GdCd<sub>4</sub>O(BO<sub>3</sub>)<sub>3</sub> in Cm, monoclinic
functional: GGA-PBE
formation energy from the elements: -2.00 eV/atom

Ag<sub>7</sub>AsS<sub>6</sub> in P2<sub>1</sub>3, cubic
functional: revPBE+D3
formation energy from the elements: -0.06 eV/atom
lab value: formation enthalpy -201.9 kJ/mol, or -0.1495 eV/atom (powder, 298 K, EMF with solid electrolyte)

C15 ZrMo<sub>2</sub>
functional: r²SCANh
formation energy from the elements: -0.13 eV/atom
lab value: formation enthalpy -17.4 kJ/mol, or -0.06011 eV/atom (powder, high-temperature direct synthesis calorimetry)

sodium tetrahydridoborate (NaBH<sub>4</sub>) in P4<sub>2</sub>/nmc, tetragonal, using the r²SCAN-relaxed structure
functional: RPA
bulk modulus B: 22 GPa
lab value: bulk modulus 22.2 GPa (tetragonal)

C15 YFe<sub>2</sub> in Fd-3m, cubic
functional: r²SCAN
magnetization M: 1.23 μB per atom
lab value: saturation moment per atom 0.9667 μB (4.2 K, saturation magnetization)

LuFe2O4 in R-3m
functional: MS2
mean atomic volume: 12.0 A^3/atom
lab value: volume 12.34 Å³/atom (diffraction)

Li2EuGeS4 in I-42m
functional: GGA-PBE
remark: in its own antiferromagnetic order
magnetization M: 0.00 μB per atom

caesium triborate (CsB<sub>3</sub>O<sub>5</sub>) in P2<sub>1</sub>2<sub>1</sub>2<sub>1</sub>, orthorhombic
functional: r²SCAN
formation energy from the elements: -2.58 eV/atom

monoclinic copper monoxide in C2/c, monoclinic
functional: r²SCAN+rVV10
remark: in its own antiferromagnetic order
magnetization M: 0.00 μB per atom

CsDyCdSe3 in Cmcm
functional: GGA-PBE
formation energy from the elements: -1.37 eV/atom

orthorhombic PtSi in Pnma
functional: rVV10
formation energy from the elements: -0.55 eV/atom
lab value: formation enthalpy -120 kJ/mol (298.15 K)

rock-salt PbSe in Fm-3m
functional: BEEF-vdW
mean atomic volume: 30.9 A^3/atom
lab value: volume 28.71 Å³/atom (diffraction)

NaBa<sub>2</sub>Cu<sub>3</sub>S<sub>5</sub> (sodium barium copper sulfide) in C2/m, monoclinic
functional: r²SCAN0
mean atomic volume: 21.4 A^3/atom
lab value: volume 21.12 Å³/atom (150 K, diffraction)

holmium diboride (HoB<sub>2</sub>) in P6/mmm, hexagonal
functional: vdW-DF3-opt2
formation energy from the elements: -0.66 eV/atom

perovskite KNiF3 in Pm-3m
functional: LAK
polycrystalline shear modulus G: 45.8 GPa
isotropic modulus of elasticity E: 118 GPa
Poisson coefficient ν in the isotropic approximation: 0.287
single-crystal elastic constant C11: 171 GPa
single-crystal elastic constant C12: 53.2 GPa
single-crystal elastic constant C13: 53.2 GPa
lab value: shear modulus 45.6 GPa (cubic perovskite, 298 K, Hill average of measured single-crystal elastic constants, ultrasonic pulse), Poisson's ratio 0.273 (cubic perovskite, 298 K, Hill average of measured single-crystal elastic constants, ultrasonic pulse)

L21 Pd<sub>2</sub>ZrIn
functional: MACE-MPA-0 (a learned potential that was trained on PBE), at its own relaxed structure and not DFT's
formation energy from the elements: -0.70 eV/atom